GeSi$_6$C$_7$ (R3m), uniaxial strain ε = -0.5% along [11-20] / GFN1-xTB (tight binding) / calculated band gap: 2.21 eV
Hf$_3$Mo$_3$C$_2$N$_4$ (P-3m1), at p = 20 GPa / PBE / calculated band gap: 0.00 eV
indium aluminum phosphide (In$_5$AlP$_6$) (Cm), uniaxial strain ε = -1.5% along [001] / r²SCAN / calculated band gap: 1.43 eV
tetragonal PbTiO3 (P4mm) / HSE06 / calculated band gap: 3.19 eV
calcium lead tin oxide (CaPbSn$_2$O$_6$) (Amm2) / PBE0 / calculated band gap: 3.46 eV
NaFeAsO$_4$ (Pnma) / HSEsol (remark: not the ground state) / calculated band gap: 2.17 eV
Sc3AlN4 (C2/m) / WC / calculated band gap: 0.24 eV
Mg$_2$SSe (P3m1) / GLLB-SC / calculated band gap: 5.10 eV
AgSrLaTeO$_6$ (F-43m) / HSE06 / calculated band gap: 1.43 eV
zirconium tin selenide (ZrSnSe$_4$) (P-3m1) / PBE+D3(BJ) (remark: doubtful: the gap is so narrow that the bands may be crossed or inverted) / calculated band gap: 0.13 eV
Na$_2$YSe$_2$F (Cmmm) / HSE06@PBE / calculated band gap: 2.09 eV
cubic perovskite PbSnO3 (Pm-3m) / HSE06 / calculated band gap: 2.60 eV [experiment: PbSnO3 (Fd-3m): band gap = 2.8 eV (powder, UV-vis diffuse reflectance)]
HgSnNAs (P3m1) / B3LYP / calculated band gap: 0.00 eV
Cd$_4$ZnS$_3$Se$_2$ (R3m) / PBEsol / calculated band gap: 0.52 eV
Cr$_4$S$_3$Se$_3$ (R3), uniaxial strain ε = +1.6% along [0001] / HSE06 / calculated band gap: 0.67 eV
tetragonal perovskite BaTiO$_3$, uniaxial strain ε = +0.8% along [001] / HSE06 / calculated band gap: 3.24 eV [experiment: BaTiO3 (P4mm): band gap = 3.3 eV (n-type)]